TiW2O8 (space group C2/c)
functional: r2SCAN+rVV10
bulk modulus: 136 GPa

KVO₃ (space group Pbcm)
functional: DFT (r2SCAN)
bulk modulus: 32 GPa
measured: bulk modulus = 84.7 GPa (single crystal, isothermal, linear P-V fit, single-crystal XRD)

CuInCr₄Te₈ (space group F4̄3m)
functional: DFT (r2SCAN)
bulk modulus: 55 GPa

CuMnCl₃ (space group R3̄)
functional: r2SCAN+U+rVV10
bulk modulus: 31 GPa

tetragonal NbO(PO₄)
functional: DFT (r2SCAN)
bulk modulus: 61 GPa

Li₂ZnSnTe₄ (space group I4̄2m)
functional: r2SCAN+rVV10
bulk modulus: 31 GPa

BaSb₂O₆ (space group P3̄1m)
functional: r2SCAN+rVV10
bulk modulus: 100 GPa

Pr₃GaTe₂ (space group Fddd)
functional: r2SCAN+rVV10
bulk modulus: 58 GPa

BaMg₂Ag₃ (space group Cmcm)
functional: DFT (r2SCAN)
bulk modulus: 39 GPa

In3SbTe3 (space group I4132)
functional: r2SCAN+rVV10
bulk modulus: 38 GPa

Hg₄Se₃S (space group P3₂21)
functional: DFT (r2SCAN)
bulk modulus: 16 GPa

Ho₂Co₃Ga₅ (space group Ibam)
functional: DFT (r2SCAN)
bulk modulus: 109 GPa

Bi₂NiMnO₆ (space group C2/c)
functional: r2SCAN+U
bulk modulus: 137 GPa

Dy3Pd2In3 (space group P-62m)
functional: r2SCAN+rVV10
bulk modulus: 86 GPa

Ba₂TaNb₄O₉ (space group P4/mmm)
functional: DFT (r2SCAN)
bulk modulus: 194 GPa

V₂OF₅ (space group P1)
functional: DFT (r2SCAN)
bulk modulus: 29 GPa

hübnerite (MnWO₄)
functional: r2SCAN+U+rVV10
bulk modulus: 145 GPa
measured: bulk modulus = 131 GPa (single crystal, high-pressure single-crystal diffraction of Macavei and Schulz)

ZnBeO₂ (space group I4̄2d)
functional: DFT (r2SCAN)
bulk modulus: 183 GPa

AuCu3-type ThSn₃
functional: r2SCAN+rVV10
bulk modulus: 78 GPa

Hf₂NbTe₂ (space group I4/mmm)
functional: r2SCAN+rVV10
bulk modulus: 59 GPa

Cd₃CrO₆ (space group P1̄)
functional: r2SCAN+rVV10
bulk modulus: 89 GPa

BaMnPF (space group P4/nmm)
functional: DFT (r2SCAN)
bulk modulus: 57 GPa

Pd4Au3 (space group Immm)
functional: DFT (PBEsol)
bulk modulus: 192 GPa

Zr₃Al₂N (space group P4₁32)
functional: DFT (r2SCAN)
bulk modulus: 149 GPa

HfTaSe₄ (space group C2/m)
functional: r2SCAN+rVV10
bulk modulus: 40 GPa

Cr3MnAl2 (space group P4mm)
functional: DFT (r2SCAN)
bulk modulus: 93 GPa

Co₇Al₃ (space group P4/mmm)
functional: DFT (r2SCAN)
bulk modulus: 191 GPa

Sc₂CoIn (space group P4/mmm)
functional: r2SCAN+rVV10
bulk modulus: 87 GPa

MoSi2-type Ti₂Zn
functional: DFT (r2SCAN)
bulk modulus: 122 GPa

ZrCo3B2 (space group P6/mmm)
functional: r2SCAN+rVV10
bulk modulus: 268 GPa

Na₂HgPb (space group Cmcm)
functional: r2SCAN+rVV10
bulk modulus: 20 GPa

Zr₄CN₃ (space group C2/m)
functional: DFT (r2SCAN)
bulk modulus: 254 GPa